Pt3RhCo6 [P3m1] by HSEsol -> total magnetic moment per atom 1.36 Bohr magnetons per atom
L10 iron palladium, parallel spins by PBEsol+SOC -> total magnetic moment per atom 1.61 Bohr magnetons per atom; vs observed: Fe0.5Pd0.5 (alloy, Fm-3m): saturation moment per atom 1.586 μB
NiSi3V [No. 65] by GGA-PBEsol -> total magnetic moment per atom 0.20 Bohr magnetons per atom
CoLaZn3 [No. 221] by r2SCAN meta-GGA -> total magnetic moment per atom 0.21 Bohr magnetons per atom
AgCa2Co3 [No. 166] by vdW-DF-C09 -> total magnetic moment per atom 0.57 Bohr magnetons per atom
Ag2Cu2Ni3 [No. 12], lattice parameters set to Pd3Ag2Cu2 values by r2SCAN meta-GGA -> total magnetic moment per atom 0.26 Bohr magnetons per atom
Pt6Mn5Al [C2/m] by GGA-PBEsol (remark: not the ground state) -> total magnetic moment per atom 1.62 Bohr magnetons per atom
CrN5Ti3V [No. 160] by r2SCAN meta-GGA -> total magnetic moment per atom 0.36 Bohr magnetons per atom
AgAu3Pd4V4 [No. 5], (001) plane strained biaxially by +1% by GAM -> total magnetic moment per atom 0.00 Bohr magnetons per atom
Ni3Sn-type InNi3, uniaxially strained by -2.4% along [0001], zero transverse strain by GGA-PBEsol -> total magnetic moment per atom 0.11 Bohr magnetons per atom
Co4NbTi5 [No. 123] by GGA-PBEsol -> total magnetic moment per atom 0.19 Bohr magnetons per atom
Fe4O5 [No. 87] by HSE06 hybrid DFT -> total magnetic moment per atom 2.00 Bohr magnetons per atom